DFT results

GFN1-xTB (tight binding) run on trigonal Al2PAs (space group P3m1, No. 156), +3.6% biaxial strain in the (0001) plane finished: ΔE vs. the undeformed cell = 23.56 meV/atom, half-trace of the in-plane stress tensor (compression negative) = 4.548 GPa
r2SCAN run on tetragonal Hf2CN (space group P4/mmm, No. 123) finished: electron-phonon resistivity at 300 K = 12.6 uOhm cm
WC run on alpha′-InAg3 finished: mean magnitude of the group velocity on the Fermi surface = 12.22 10⁵ m/s, G_Hill = 25.45 GPa, E_VRH = 70.35 GPa, second-order elastic constant C11 = 112.8 GPa, second-order elastic constant C12 = 92.50 GPa, second-order elastic constant C44 = 46.19 GPa [expt.: InAg3 (alloy, P63/mmc): Young's modulus 82.3 GPa (303 K, nanoindentation)]
RPBE run on Ge, at 2 GPa finished: density of states within about 0.2 eV of the Fermi energy = 0.017 states/eV per atom